Computed values

Crystal; Space group; Method; Remark; Result; measured
Co₃Y; Cmcm, orthorhombic; r²SCAN; -; ΔEf -0.09 eV atom⁻¹; -
Bi₅LaO₉; Cm, monoclinic; G₀W₀@r2SCAN (with r2SCAN's spin-orbit coupling added); -; "calculated smallest direct gap from G0W0 with spin-orbit coupling 2.15 eV; calculated difference between the direct and fundamental band gaps (G0W0+SOC) 0.02 eV"; -
Rb₂Se₂O₅; P1, triclinic; r²SCAN; -; "modulus of rigidity (G) 6 GPa; elastic modulus (E) 15 GPa"; -
GaCuMn(211) surface; Imma, orthorhombic; r²SCAN; -; WF 4.41 eV; -
TeSe₂; C2, monoclinic; derived from diffusion Monte Carlo on cohesion (with LDA's fixed nodes) and from the RPA on formation and cohesion (on r2SCAN's orbitals); -; RPA underestimate of E_coh 0.09 eV atom⁻¹; -
Ti2Cu2Be15; R-3m; r²SCAN; -; bulk modulus 136 GPa; -
cubic perovskite SnBaO₃; -; r²SCAN; -; bulk modulus 159 GPa; bulk modulus = 178 GPa (cubic perovskite, powder, high-pressure x-ray diffraction)
L12 Pt₃Cr; Pm-3m, cubic; r2SCAN+DMFT at 600 K with a fixed double counting, paramagnetic; -; "gap in the paramagnetic DMFT spectral function 0.0 eV; largest equal-time local moment along one axis in DMFT 3.70 Bohr magnetons; largest screened local moment along one axis from paramagnetic DMFT 3.44 Bohr magnetons"; -
TaTiSi; Fddd, orthorhombic; r²SCAN; -; "modulus of rigidity (G) 126.1 GPa; elastic modulus (E) 310 GPa"; -
CoBaSiO₄; P6₃, hexagonal; r2SCAN+U+rVV10; the magnetic order is undecided; "maximum on-site magnetic moment 2.49 Bohr magnetons; volume magnetization μ0M 0.00 T; energy gain of the FM state over the most stable alternative spin configuration -2 meV per magnetic atom"; -
B1 MgO(100) surface; -; r²SCAN; -; surface energy 1.09 J/m2; surface energy = 1.2 J/m² (periclase, single crystal, (100) face, 298 K, cleavage)
Sc2Ti2O7; Fd-3m; r²SCAN; -; ΔEf -3.48 eV atom⁻¹; -
Mg6TiO8; Fm-3m; HSE06; -; cell volume per atom 10.0 Å³/atom; -
Be2GeSiN4; I-4; r²SCAN; -; net magnetization 0.00 Bohr magnetons per atom; -
V₂TiO₄; Fd-3m, cubic; the RPA on the spins' coupling (on r2SCAN+U's orbitals); -; E_AFM − EFM (RPA) -205 meV per magnetic atom; -
Mn₄ZrCaSi₄; P4/mmm, tetragonal; PBEsol+DMFT at 600 K with a fixed double counting; -; magnetic-ion character at the poorer band edge in DMFT, set to 0 if gapless or if a wide band determines the gap 0.00 %; -